Computed values

PBE predicts that Mn substituting for Cu (site 1 of 2) in kesterite Cu2ZnSnSe4 [I-4] (1 in 8) has a cell parameter a of 5.808 Å, a c-axis lattice parameter of 11.57 Å, an average nearest-neighbor distance at the 4-coordinate dopant site of 2.522 Å and a relative change in volume per atom of 1.604 %.

PBE predicts that a K(Sr) center in Sr2ZrSnO6 [I4/m, No. 87] (1-in-6 replacement) has a cell parameter a of 5.817 Å, a c-axis lattice parameter of 8.336 Å, an average nearest-neighbor distance at the 8-coordinate dopant site of 2.871 Å and a relative change in volume per atom of 0.874 %.

PBEsol gives Pb2HfTiO6 [P4mm, No. 99] a cell parameter a of 5.623 Å and a c-axis lattice parameter of 4.193 Å.

PBE+D3(BJ) predicts that a Si(As) center in SbAsF6 [Pm, No. 6] (1-in-4 replacement) has a cell parameter a of 4.435 Å, a b-axis length of 7.242 Å, a c-axis lattice parameter of 4.483 Å, an average nearest-neighbor distance at the 3-coordinate dopant site of 1.633 Å and a relative change in volume per atom of 0.242 %.

PBEsol gives Ti substituting for Ta in AgTaO3 [R-3c] (1 in 8) a cell parameter a of 5.452 Å, a c-axis lattice parameter of 13.79 Å, an average nearest-neighbor distance at the 6-coordinate dopant site of 1.981 Å and a relative change in volume per atom of -1.008 %.

When GaAs (P63mc) is measured, a = 3.989, c = 6.564 Å (powder). LDA gives wurtzite GaAs a cell parameter a of 3.946 Å and a c-axis lattice parameter of 6.510 Å.

PBE predicts that a Li(Pb) center in EuPbS2 [R-3m, No. 166] (25% Li substitution) has a cell parameter a of 4.166 Å, a c-axis lattice parameter of 20.44 Å, an average nearest-neighbor distance at the 6-coordinate dopant site of 2.961 Å and a relative change in volume per atom of -3.335 %.

Experiment gives Ti2AlN (P63/mmc) a = 2.991 Å (hexagonal H phase). PBEsol gives H-phase Ti2AlN a cell parameter a of 2.968 Å and a c-axis lattice parameter of 13.54 Å.

PBE+D3(BJ) predicts that Sb substituting for Hf in 1T-HfS2 [P-3m1] (1 in 9) has a cell parameter a of 3.626 Å, a c-axis lattice parameter of 5.758 Å, an average nearest-neighbor distance at the 6-coordinate dopant site of 2.598 Å and a relative change in volume per atom of 0.897 %.

PBEsol gives a Si(P) center in Ga2Al2N3P [P3m1, No. 156] (1-in-4 replacement) a cell parameter a of 3.264 Å, a c-axis lattice parameter of 11.20 Å, an average nearest-neighbor distance at the 4-coordinate dopant site of 2.338 Å and a relative change in volume per atom of -0.190 %.

When SnS (Pnma) is measured, a = 11.188, b = 3.977, c = 4.318 Å (295 K, powder XRD, on the paper's own axes) and the density is 5.08 g/cm³ (288 to 298 K). PBE predicts that orthorhombic SnS [Pnma, No. 62] has a cell parameter a of 11.49 Å, a b-axis length of 4.036 Å, a c-axis lattice parameter of 4.426 Å, a theoretical density of 4.878 g/cm³, a mean nearest-neighbour distance of 2.656 Å and a minimum nearest-neighbour distance of 2.656 Å.

PBE predicts that IrCoSi2 [Pmc2_1, No. 26] has a cell parameter a of 3.025 Å, a b-axis length of 6.215 Å, a c-axis lattice parameter of 5.491 Å, a theoretical density of 9.889 g/cm³, a mean nearest-neighbour distance of 2.310 Å and a minimum nearest-neighbour distance of 2.271 Å.

PBE gives PtCu6 [C2/m, No. 12] a cell parameter a of 8.633 Å, a b-axis length of 2.703 Å, a c-axis lattice parameter of 7.588 Å, a theoretical density of 10.84 g/cm³, a mean nearest-neighbour distance of 2.553 Å and a conventional-cell β of 93.83 degrees.

PBE gives a Ge(Sb) center in Al4P2AsSb [R3m, No. 160] (1-in-4 replacement) a cell parameter a of 4.016 Å, a c-axis lattice parameter of 39.98 Å, an average nearest-neighbor distance at the 4-coordinate dopant site of 2.456 Å and a relative change in volume per atom of -1.755 %.

PBE predicts that Cd2SSe [P-4m2] has a cell parameter a of 4.290 Å, a c-axis lattice parameter of 6.070 Å, a theoretical density of 4.992 g/cm³, a mean nearest-neighbour distance of 2.607 Å and an average distance between Cd and its 4 nearest neighbours of 2.628 Å.

PBEsol gives a vanadium-on-Cr substitution in A15 Cr3Si (1-in-24 replacement) a cell parameter a of 4.471 Å, an average nearest-neighbor distance at the 14-coordinate dopant site of 2.606 Å and a relative change in volume per atom of 0.439 %.

PBE gives CuAg7O4 [R-3m, No. 166] a cell parameter a of 6.999 Å and a c-axis lattice parameter of 15.11 Å.

PBE predicts that a Ca(Sr) center in SrGe2 [P-3m1, No. 164] (1-in-9 replacement) has a cell parameter a of 4.157 Å, a c-axis lattice parameter of 5.159 Å, an average nearest-neighbor distance at the 6-coordinate dopant site of 3.152 Å and a relative change in volume per atom of -0.944 %.

LDA gives a Hg(Al) center in CsCl-type RuAl (1-in-16 replacement) a cell parameter a of 2.975 Å, an average nearest-neighbor distance at the 8-coordinate dopant site of 2.625 Å and a relative change in volume per atom of 1.727 %.

r2SCAN+D3(BJ) predicts that W4S5SeTe2 [Cm, No. 8] has a cell parameter a of 26.51 Å, a b-axis length of 3.269 Å, a c-axis lattice parameter of 5.661 Å and a conventional-cell β of 102.3 degrees.

PBE+D3(BJ) gives NbWSe4 [Cm, No. 8] a cell parameter a of 12.57 Å, a b-axis length of 3.355 Å, a c-axis lattice parameter of 5.809 Å, a theoretical density of 8.131 g/cm³, a mean nearest-neighbour distance of 2.544 Å and a conventional-cell β of 98.87 degrees.

In experiments on Al2SiO5 (andalusite, Pnnm), the density is 3.18 g/cm³ (printed as specific gravity). PBEsol predicts that Al2SiO5 [Cmcm, No. 63] has a cell parameter a of 3.568 Å, a b-axis length of 9.243 Å, a c-axis lattice parameter of 9.123 Å, a theoretical density of 3.577 g/cm³, a mean nearest-neighbour distance of 1.790 Å and a minimum nearest-neighbour distance of 1.702 Å.

r2SCAN gives an In(Al) center in GaAlPAs [R3m, No. 160] (1-in-7 replacement) a cell parameter a of 3.956 Å, a c-axis lattice parameter of 19.40 Å, an average nearest-neighbor distance at the 4-coordinate dopant site of 2.563 Å and a relative change in volume per atom of 1.605 %.

PBE gives WPt3 [I4/mmm, No. 139] a cell parameter a of 3.919 Å and a c-axis lattice parameter of 8.078 Å.